{"compound": "ScAgCuCd", "space_group": "F-43m, no. 216", "method": "HSE", "volume per atom [Å^3/atom]": 17.9}
{"compound": "Ba2YAuO6", "space_group": "Fm-3m, no. 225", "method": "GGA-PBEsol", "volume per atom [Å^3/atom]": 14.5}
{"compound": "Pd6Au2Mg3Cd", "space_group": "I4mm, no. 107", "method": "GGA-PBEsol", "volume per atom [Å^3/atom]": 15.8}
{"compound": "Ba2RuZnO6", "space_group": "Fm-3m, no. 225", "method": "HSE", "remark": "not the ground state", "volume per atom [Å^3/atom]": 13.1}
{"compound": "Al7P4SbAs2", "space_group": "P1, no. 1", "method": "r²SCAN", "volume per atom [Å^3/atom]": 22.3}
{"compound": "BaSrPtGe", "space_group": "R3m, no. 160", "method": "MACE-MPA-0 (machine-learned potential)", "volume per atom [Å^3/atom]": 36.5}
{"compound": "Pb2CdSSe2", "space_group": "Imm2, no. 44", "method": "vdW-DF", "volume per atom [Å^3/atom]": 28.5}
{"compound": "LiNbO3-type zinc metatitanate", "space_group": "R3c, no. 161", "system": "ε_[1-100] = +0.8%, uniaxial", "method": "r²SCAN", "volume per atom [Å^3/atom]": 10.3}
{"compound": "chalcopyrite AgGaSe2", "space_group": "I-42d", "method": "DFT-LDA", "volume per atom [Å^3/atom]": 23.8, "lab value": "volume = 24.42 Å³/atom (diffraction)"}
{"compound": "Pb5SnS5Te", "space_group": "P3m1, no. 156", "system": "(11-20) biaxial strain, ε = -3%", "method": "rVV10", "volume per atom [Å^3/atom]": 28.3}
{"compound": "Ga3AlN3As", "space_group": "Pm", "system": "+2.4% biaxial strain in the (001) plane", "method": "GGA-PBEsol", "volume per atom [Å^3/atom]": 13.9}
{"compound": "CuIn2PSe2", "space_group": "I-4m2, no. 119", "system": "under 4 GPa pressure", "method": "PET-OMAD-S (machine-learned potential)", "volume per atom [Å^3/atom]": 23.2}
{"compound": "LiAlSiSe4", "space_group": "I-4, no. 82", "method": "PET-OMat-S (machine-learned potential)", "volume per atom [Å^3/atom]": 24.9}
{"compound": "CdIrF6", "space_group": "R-3, no. 148", "method": "HSE", "volume per atom [Å^3/atom]": 15.2}
{"compound": "GeSi5C2", "space_group": "Amm2, no. 38", "system": "under 3 GPa pressure", "method": "GGA-PBEsol", "volume per atom [Å^3/atom]": 14.6}
{"compound": "InAl3N4", "space_group": "P3m1, no. 156", "system": "under 16 GPa pressure", "method": "r²SCAN", "volume per atom [Å^3/atom]": 10.8}
{"compound": "Na2PbSnCl6", "space_group": "R3, no. 146", "system": "ε_[0001] = -1%, uniaxial", "method": "GGA-PBEsol", "volume per atom [Å^3/atom]": 27.9}
{"compound": "ZnGaSnSb3", "space_group": "Imm2, no. 44", "method": "r²SCAN+SOC", "volume per atom [Å^3/atom]": 30.7}
{"compound": "HfPtNi2", "space_group": "P4/mmm, no. 123", "method": "HSE12s", "volume per atom [Å^3/atom]": 13.8}
{"compound": "LaInF6", "space_group": "Fm-3m, no. 225", "system": "(001) biaxial strain, ε = -1%", "method": "vdW-DF3-opt1", "volume per atom [Å^3/atom]": 20.9}
{"compound": "ZrTi2NbN4", "space_group": "R3m, no. 160", "method": "GGA-PBEsol", "volume per atom [Å^3/atom]": 10.2}
{"compound": "Ta2CuAl", "space_group": "I4/mmm", "method": "HSE", "volume per atom [Å^3/atom]": 15.7}
{"compound": "Ti3Rh", "space_group": "Fm-3m, no. 225", "method": "GGA-PBEsol", "remark": "not the ground state", "volume per atom [Å^3/atom]": 15.0}
{"compound": "Au4SnSiBi4", "space_group": "Pm, no. 6", "system": "(001) biaxial strain, ε = -0.75%", "method": "r²SCAN", "volume per atom [Å^3/atom]": 26.1}